Simulation summary

- IGZO (112̄0) (R3m, #160), 8.4 Å thick: PBE0+D4 (remark: doubtful: the cell's symmetry or starting geometry may have kept it from a lower structure) electron affinity 3.92 eV
- zinc-blende ZnS (110), 9.6 Å thick: r2SCAN electron affinity 3.49 eV [measured: electron affinity 3.8 eV ((110) face, photoemission ionisation energy minus band gap)]
- α-germanium (110), slab thickness 6.0 Å, H-passivated: PBEsol electron affinity 3.43 eV
- wurtzite BP (P63mc), (10-10) surface, 16.6 Å film: r2SCAN electron affinity 4.42 eV
- MoWSSe₃ (Pmn2₁, #31), sheet, 2-layer: r²SCAN+D3(BJ) (remark: doubtful) electron affinity 3.80 eV
- theta-alumina (110), 11.3 Å thick: PBEsol electron affinity 2.81 eV [measured: Al2O3 (amorphous): electron affinity 3 eV]
- GaAlCu₂O₄ (112̄0) (P3̄m1, #164), 7.4 Å thick: r²SCAN+D3(BJ)-ATM electron affinity 3.42 eV
- 2H-tin disulfide (P3̄m1, #164), sheet, 2-layer: r²SCAN+rVV10 electron affinity 5.22 eV [measured: SnS2 (P-3m1): electron affinity 4.16 eV (single crystal, 300 K, slight surface contamination, possible band bending, XPS and IPES)]
- ZrHfSeO₅, sheet: HSEsol (remark: doubtful) electron affinity 3.91 eV
- zinc-blende cadmium sulfide (110) (F4̄3m, #216), 10.4 Å thick: PBEsol electron affinity 4.40 eV [measured: CdS (P63mc): electron affinity 4.8 eV (single crystal, photoemission)]
- Ga2TeSe (R3m), sheet, 3 layers: rVV10 (remark: doubtful) electron affinity 4.33 eV
- Sb₂SeTe₂ (Pm, #6), sheet, 3-layer: PBE+D3(BJ) (remark: doubtful) electron affinity 4.73 eV
- BiBaO₂Cl (100) (Cmcm, #63), 5.8 Å thick: LDA electron affinity 3.96 eV
- ordered Sc₀.₅In₀.₅N (010) (Pmmn, #59), 4.6 Å thick: PBEsol electron affinity 2.87 eV
- MgPbSSe (112̄0) (R3m, #160), 8.0 Å thick: optB88-vdW electron affinity 3.52 eV
- ordered W₀.₅Mo₀.₅S₂ (Cm, #8), sheet, 1-layer-thick film: PBE+D3(BJ) electron affinity 4.03 eV
- ZrCaNP (112̄0) (R3m, #160), 5.3 Å thick: BLYP electron affinity 2.15 eV
- zinc-blende InSb (F-43m), (110) surface, 14.1 Å film: HSE03 electron affinity 3.98 eV [measured: electron affinity 4.59 eV (single crystal, (110) face, photoelectric threshold minus gap)]
- ordered Mg₀.₅Zn₀.₅O (112̄0) (P3m1, #156), 9.8 Å thick: HSE06@PBE electron affinity 3.37 eV
- zinc silicon nitride (112̄0) (P3m1, #156), 6.2 Å thick: PBE electron affinity 4.13 eV
- WSSe (R3m, #160), sheet, 2-layer: PBE+D3(BJ) (remark: doubtful) electron affinity 4.52 eV
- AlB₃N₄, sheet: revPBE electron affinity 1.23 eV
- SbGaSe₂Te (R3m, #160), sheet, 1-layer-thick film: PBE+D4 (remark: doubtful) electron affinity 4.35 eV
- LiSbTe₂ (112̄0) (R3̄m, #166), 8.5 Å thick: PBE+D3(BJ) electron affinity 3.81 eV
- ZnGeN2 (P21/c), (010) surface, 12.7 Å film: LDA electron affinity 4.55 eV
- diamond (carbon), (110) facet, slab thickness 10.1 Å, H-passivated: HSE06@PBE electron affinity 0.80 eV
- ZnCd₂S₂Se (112̄0) (P3m1, #156), 8.3 Å thick: LDA electron affinity 4.46 eV
- Ge₃SSeTe (010) (Cm, #8), 4.0 Å thick: PBE electron affinity 4.09 eV
- tetragonal thallium indium diselenide (101) (I4/mcm, #140), 5.2 Å thick: PBEsol electron affinity 3.29 eV
- Ga₂InPAs₂ (112̄0) (P3m1, #156), 6.2 Å thick: PBE electron affinity 4.60 eV
- Cu₃AuOS (112̄0) (R3m, #160), 13.1 Å thick: PBE electron affinity 4.17 eV
- silica, (001) film, ca. 9 Å thick: PBE electron affinity 4.37 eV